DFT results

crystal & space group & lab value & theory & result \\
\hline
FeNiCs$_2$O$_4$ & I$\bar{4}$, No. 82 & - & r2SCAN+rVV10 & net magnetic moment μ 0.25 μB per atom \\
Eu3Pt3SiP2 & P-6m2 & - & DFT-r2SCAN & volume per atom 21.1 Å³/atom \\
Pd$_3$MnS$_4$ & P$\bar{4}$3n, No. 218 & - & a learned potential, which relaxed it where DFT didn't & relaxed volume (MLIP only) 17.28 Å³/atom; MLFF formation energy at the MLFF-optimized geometry -0.581 eV atom⁻¹; energy above hull (E$_{hull}$) from relaxation with only a machine learning interatomic potential 36 meV per atom \\
europous carbonate & Pnma, No. 62 & - & DFT-r2SCAN & E$_f$ -2.38 eV atom⁻¹ \\
CsHf2Se6 & Immm & - & DFT-HSE06 & net magnetic moment μ 0.00 μB per atom \\
AlRbC$_4$ & P6$_2$22, No. 180 & - & DFT-HSE06 & calculated VBM–CBM gap 5.15 eV \\
LiGe$_2$N$_3$ & Cmc2$_1$, No. 36 & band gap = 4.16 eV & DFT-HSE06 & calculated smallest direct band-gap energy E$_g$,dir 4.43 eV; density 4.88 g/cm^3 \\
GaIr$_5$Sc$_2$B$_2$ & P4/mbm, No. 127 & - & the RPA on formation and cohesion (on PBEsol's orbitals) & RPA formation energy -0.87 eV atom⁻¹ \\
NbS$_2$Br$_2$ & C2/m, No. 12 & - & DD-r2SCANH with spin-orbit coupling & calculated VBM–CBM gap 2.99 eV \\
VAgCaO$_4$ & Imma, No. 74 & - & r2SCAN+U & E$_f$ -2.31 eV atom⁻¹ \\
Au$_6$SBr$_2$ & Pmm2, No. 25 & - & r2SCAN+rVV10 & density 10.81 g/cm^3; atomization energy per atom 3.22 eV atom⁻¹ \\
BaSbSe$_2$F & P$\bar{1}$, No. 2 & - & DFT-HSE06 & calculated VBM–CBM gap 1.88 eV \\